Calculated properties

| Compound | Symmetry | Case | Functional | Remark | Theoretical direct gap E_g,dir [eV] | measured |
|---|---|---|---|---|---|---|
| MgCu2SiS2Se2 | Fmm2 | (110) surface, 5.5 Å film | N12-SX | - | 2.738 | - |
| orthorhombic LiO | Pnma | (0 0 1) surface plane, film thickness 6.2 Å | HSE06 hybrid DFT | - | 4.017 | bulk LiO (P63/mmc): optical gap 3.0 eV (powder, 295 K, UV/Vis diffuse reflectance) |
| orthorhombic Sb4S3Se3 | Pmc2_1 | ultrathin sheet, 1 layer thick | HSE06@PBE | - | 1.876 | Sb4S3Se3 (alloy, Pnma): band gap 1.33 eV (nanostructure, optical absorption) |
| monoclinic MgPb4Se5 | C2/m | (1 0 0) surface plane, film thickness 12.2 Å | HISS+SOC | - | 1.248 | - |
| trigonal SnBr2 | P-3m1 | ultrathin sheet, layer count 2 | rev-vdW-DF2 | - | 2.292 | bulk SnBr2 (Pnma): band gap 3.4 eV |
| Pb4S3Se | Pmmn | (100) surface, 10.5 Å film | HSE06 hybrid DFT | - | 0.432 | - |
| Li2HCl | R-3m | (11-20) surface, 8.3 Å film | DFT (PBEsol) | - | 3.427 | - |
| Pb3SnS4 | R-3m | (10-10) surface, 3.6 Å film | HSE06 hybrid DFT | - | 1.405 | - |
| orthorhombic Pb2HgF6 | Immm | (1 0 0) surface plane, film thickness 8.2 Å | r2SCAN meta-GGA | - | 3.477 | - |
| monoclinic KInGe2O6 | C2/c | - | HSE06 hybrid DFT | - | 4.450 | - |
| monoclinic Pb4SnSe5 | C2/m | (1 0 0) surface plane, film thickness 18.6 Å | HSE12 | - | 0.887 | - |
| Cd2SSe | P3m1 | (11-20) surface, 8.4 Å film | vdW-DF-cx | - | 1.665 | - |
| BiAlO3 | - | film, in (001) orientation,, around 10 Å in thickness, indices relative to the ordered structure's axes, outermost Bi exchanged for La | r2SCAN meta-GGA | - | 3.600 | - |
| ZrPtZnIn | - | (110) film, about 9 Å thick, with Al for the outermost In | HSEsol | doubtful: the gap is so narrow that the bands may be crossed or inverted | 0.105 | - |
| rhombohedral CuAlSe2 | R3m | (11-20) surface plane, film thickness 11.9 Å | HSEsol | - | 1.616 | bulk CuAlSe2 (chalcopyrite, I-42d): band gap 2.67 eV (298 K) |
| orthorhombic In2AlAs3 | C222_1 | (1 1 0) surface plane, film thickness 16.9 Å | r2SCAN meta-GGA | - | 1.150 | - |
| rhombohedral In2Te3 | R-3c | (10-11) surface plane, film thickness 12.2 Å | HSE06 hybrid DFT | - | 1.059 | bulk In2Te3 (F-43m): smallest direct gap 1.14 eV (298 K) |
| CsAgCl2 | P4/nmm | (100) surface, 9.9 Å film | WC | - | 2.560 | - |
| monoclinic TiSn4S8Se2 | C2/m | ultrathin sheet, layer count 2 | rev-vdW-DF2 | doubtful: the gap is so narrow that the bands may be crossed or inverted | 0.610 | - |
| orthorhombic CsBr3 | Pnma | (0 1 0) surface plane, film thickness 13.1 Å | HISS+SOC | - | 3.730 | - |
| rhombohedral GeSi5 | R32 | (0001) surface plane, 12.7 Å layer with hydrogen surface passivation | HISS | - | 2.161 | - |
| monoclinic Pb5STe4 | C2/m | (1 1 0) surface plane, film thickness 8.5 Å | r2SCAN meta-GGA | - | 1.193 | - |
| tetragonal In3GaP4 | I-42m | (1 0 0) surface plane, film thickness 8.7 Å | r²SCAN+D3(BJ)-ATM | - | 1.231 | In0.75Ga0.25P (P63mc): band gap 1.6 eV (nanostructure, 10 K, photoluminescence assigned to band-to-band emission) |
| tetragonal BaMgAsH | P4/nmm | (1 0 0) surface plane, film thickness 11.0 Å | HSE06 hybrid DFT | - | 2.033 | - |
| trigonal Ca3N2 | P-3m1 | (11-20) surface plane, film thickness 7.7 Å | HSE06 hybrid DFT | - | 1.288 | bulk Ca3N2 (α, anti-bixbyite, Ia-3): band gap 1.55 eV |
| hexagonal ZrSe2 | P6_3mc | ultrathin sheet, layer count 2 | DFT-LDA | doubtful: the gap is so narrow that the bands may be crossed or inverted | 0.903 | bulk ZrSe2 (P-3m1): smallest direct gap 1.61 eV |
| CdZn4Te5 | I-4 | (100) surface, 4.9 Å film | HSE06 hybrid DFT | - | 2.720 | - |
| monoclinic MgHgSe2 | Cm | (0 1 0) surface plane, film thickness 4.3 Å | DFT-LDA | - | 2.147 | - |
| monoclinic Ba7Sb4O | C2/m | - | HSE06 hybrid DFT | - | 1.757 | - |
| perovskite CdSnO3 | - | - | r2SCAN meta-GGA | - | 1.618 | band gap 3.0 eV (powder) |
| trigonal CdGa2HfO6 | P-3m1 | (10-10) surface plane, film thickness 5.9 Å | HSEsol | - | 3.063 | - |
| rhombohedral CsICl6 | R-3m | (11-20) surface plane, film thickness 15.0 Å | HSE06 hybrid DFT | - | 3.099 | - |